Computed values

compound & symmetry & system & theory & remark & result & experiment \\
\hline
C15 CaPd2 & Fd-3m & - & DFT-r2SCAN & without LO-TO splitting & highest-frequency Γ mode without LO–TO splitting 250 cm-1 & - \\
Pb4SSe2Te & Pmm2 & - & GFN1-xTB (tight binding) & - & modulus of rigidity (Hill average) 21.99 GPa; Young's modulus E in the Hill approximation 58.33 GPa; polycrystalline Poisson's ratio ν (Hill average) 0.326; speed of sound (longitudinal, polycrystalline) 3.127 km/s; aggregate shear-wave velocity V$_{S}$ 1.588 km/s; Debye temperature from elastic wave velocities 176.0 K & - \\
AuAlSn$_{2}$ & P$\bar{3}$m1, trigonal & - & PET-MAD-S 1.6 (machine-learned potential) & without LO-TO splitting & highest-frequency Γ mode without LO–TO splitting 286 cm-1 & - \\
diarsenic pentoxide & Fdd2, orthorhombic & -2.4% biaxial strain in the (100) plane & HSE06@PBE & - & calculated band-gap energy 4.05 eV & - \\
η-Cu$_{2}$In & - & - & DFT-PBEsol & - & volume 14.7 Å3/atom & - \\
BFO & R3m, rhombohedral & on the lattice of BiRuO3 & DFT-PBE & - & net magnetization 0.80 μ_B/atom & BiFeO3 (perovskite): saturation moment per atom 0.01 μB (in a saturating field, 5 K, weak ferromagnetism of canted antiferromagnet, epitaxial film, SQUID magnetometry) \\
ZrTi$_{2}$PdSi$_{4}$ & Pm, monoclinic & - & PET-OMat-S (machine-learned potential) & - & volume 15.9 Å3/atom & - \\
CuGaOTe & P3m1, trigonal & - & PBE+U & - & volume 19.1 Å3/atom & - \\
WMo$_{3}$S$_{3}$Se$_{5}$ & P3m1, trigonal & -3% biaxial strain in the (0001) plane & PBE+D3(BJ) & - & directionally averaged hole effective mass (harmonic mean) 1.578 m₀; strain energy per atom 27.79 meV per atom; average in-plane stress (σ$_{xx}$ + σ$_{yy}$)/2 (tensile > 0) -8.226 GPa & - \\
platinum monosilicide & P6$_{3}$/mmc, hexagonal & - & DFT-PBE & - & bulk modulus B 181 GPa & - \\
cubic zinc telluride & - & +0.8% biaxial strain in the (001) plane & DFT-HSE06 & - & calculated band-gap energy 1.89 eV & unstrained ZnTe (F-43m): band gap 2.28 eV (298 K) \\
Cd$_{4}$Zn$_{4}$STe$_{7}$ & Cm, monoclinic & - & Stillinger-Weber (force field) & - & volume 29.8 Å3/atom & - \\
hafnium titanate & P2$_{1}$, monoclinic & - & DFT-PBEsol & - & d$_{min}$(Hf–first shell) 2.025 Å; longest Hf–X distance (X = first-shell neighbor) 2.192 Å & - \\
GaAl$_{4}$As$_{4}$Sb & R3m, rhombohedral & - & MACE-MPA-0 (machine-learned potential) & - & lowest optical phonon frequency at Γ (imaginary shown as negative) 40.45 cm-1 & - \\
Ho$_{4}$GdGa$_{9}$Al$_{6}$ & R$\bar{3}$m, rhombohedral & - & PBE+U & - & volume 19.3 Å3/atom & - \\
half-Heusler TiPtGe & - & - & PET-OMat-S (machine-learned potential) & - & enthalpy of formation -0.87 eV atom⁻¹ & - \\
LaYAl$_{2}$O$_{6}$ & I$\bar{4}$2m, tetragonal & - & DFT-PBE & without LO-TO splitting & highest-frequency Γ mode without LO–TO splitting 737 cm-1 & - \\
Heusler ScAg$_{2}$In & - & - & DFT-PBE & - & volume 19.7 Å3/atom & volume 18.97 Å³/atom (diffraction) \\
ZrGeSi$_{2}$O$_{8}$ & C2/m, monoclinic & at 2 GPa & DFT-PBE & - & calculated smallest direct gap 3.093 eV & - \\
B1 caesium iodide & - & - & DFT (LDA) & - & orientationally averaged electronic relative permittivity ε$_{r}$,∞ 3.045; mean long-wavelength refractive index 1.745; Δn (n$_{e}$ − n$_{o}$) 0.000 & CsI (CsCl type, Pm-3m): electronic permittivity 3.03; CsI (Pm-3m): refractive index 1.84 (emission peak 420 nm) \\
Pd$_{2}$GeSi & Pmc2$_{1}$, orthorhombic & - & DFT-PBE & - & longest Ge–X distance (X = first-shell neighbor) 2.893 Å & - \\
Sn$_{4}$SiGe$_{3}$ & P3m1, trigonal & -1.5% biaxial strain in the (0001) plane & GFN1-xTB (tight binding) & - & volume 27.8 Å3/atom & - \\
Ge$_{7}$SiC$_{8}$ & P3m1, trigonal & - & DFT (LDA) & doubtful: it includes the strain energy of another functional's geometry & enthalpy of formation 0.71 eV atom⁻¹ & - \\
AgVS3 & R3c & - & DFT-PBEsol & - & enthalpy of formation -0.44 eV atom⁻¹ & - \\
BaTiGe & P4/nmm, tetragonal & +0.8% biaxial strain in the (001) plane & DFT-PBE & - & DOS near E$_{F}$ (about ±0.2 eV) 1.402 states/eV per atom; strain energy per atom 0.818 meV per atom; average in-plane stress (σ$_{xx}$ + σ$_{yy}$)/2 (tensile > 0) 0.556 GPa & - \\
GdScTe$_{2}$ & R$\bar{3}$m, rhombohedral & +1.6% uniaxial strain along [1-100] & DFT-PBEsol & - & volume 26.8 Å3/atom & - \\
InB3N3Sb & Pmm2 & - & vdW-DF-C09 & - & DOS near E$_{F}$ (about ±0.2 eV) 0.196 states/eV per atom & - \\
SnSi$_{5}$C$_{6}$ & P3m1, trigonal & - & DFT-PBEsol & - & effective mass of electrons 0.41 m₀ & - \\
CdSnF$_{6}$ & R$\bar{3}$, rhombohedral & - & GW (G0W0 from PBE) & - & calculated smallest direct gap 7.127 eV & - \\
YInGa$_{2}$N$_{4}$ & Pmmm, orthorhombic & - & PW91 & doubtful & DOS near E$_{F}$ (about ±0.2 eV) 0.124 states/eV per atom & - \\
KLi$_{2}$BN$_{2}$ & I4/mmm, tetragonal & +1.5% biaxial strain in the (110) plane, other dimensions held & HSE06@PBE & - & calculated band-gap energy 4.67 eV & - \\
Li2CaGeO4 & I-42m & -1% biaxial strain in the (001) plane & r2SCAN+rVV10 & - & effective mass of electrons 0.48 m₀ & - \\